Lattice constant c: calculated and measured

Ga3Pt2 (P-3m1)
- experiment: 5.17 Å (D5_13)
- calculated, r2SCAN: 5.244 Å
- calculated, PBE: 5.293 Å
- calculated, PBEsol: 5.219 Å

Lu2FeGa8 (P4/mmm)
- experiment: 11 Å (Ho2CoGa8 type)
- calculated, PBE: 11.05 Å

Li2PbGeS4 (I-42m)
- experiment: 7.76 Å (tetragonal, 173 K)
- calculated, PBEsol: 7.677 Å
- calculated, PBE0: 7.849 Å
- calculated, LDA: 7.593 Å

tetragonal CHN (I4mm)
- experiment: 4.34 Å (tetragonal, 193 K)
- calculated, HSE06+D3: 4.251 Å

PbFe12O19 (P63/mmc)
- experiment: 23 Å (magnetoplumbite)
- experiment: 23.11 Å (magnetoplumbite)
- experiment: 23.09 Å (magnetoplumbite)
- calculated, LDA: 21.88 Å
- calculated, PBE0: 23.04 Å
- calculated, PBEsol: 21.91 Å

α-RuI3 (R-3)
- experiment: 19.026 Å (single crystal, 300 K, single-crystal X-ray diffraction)
- calculated, r2SCAN+rVV10: 18.87 Å

CsBe2BO3F2 (R32)
- experiment: 21.125 Å (single crystal)
- calculated, PBEsol: 21.18 Å
- calculated, PBE: 21.88 Å
- calculated, r2SCAN: 21.36 Å

Lu2C3N6 (R32)
- experiment: 14.681 Å (293 K, diffraction)
- calculated, HSE06: 14.88 Å
- calculated, r2SCAN: 14.92 Å

SmRhIn5 (P4/mmm)
- experiment: 7.459 Å (single crystal, single-crystal X-ray diffraction)
- calculated, PBEsol: 7.466 Å

D022 NbAl3 (I4/mmm)
- experiment: 8.641 Å
- experiment: 8.609 Å (D0_22)
- experiment: 8.605 Å (D022)
- experiment: 8.604 Å (D0_22, polycrystal, about 0.6 at.% Ni dissolved, X-ray diffraction)
- calculated, LDA: 8.51 Å
- calculated, PBE0: 8.583 Å
- calculated, HSE06: 8.584 Å

BaGeF6 (R-3m)
- experiment: 7.11 Å (BaSiF6 type)
- calculated, r2SCAN: 7.106 Å
- calculated, PBE: 7.219 Å
- calculated, HSE06: 7.16 Å

BaCo2P2O8 (P-3)
- experiment: 8.261 Å (diffraction)
- calculated, HSE06: 8.119 Å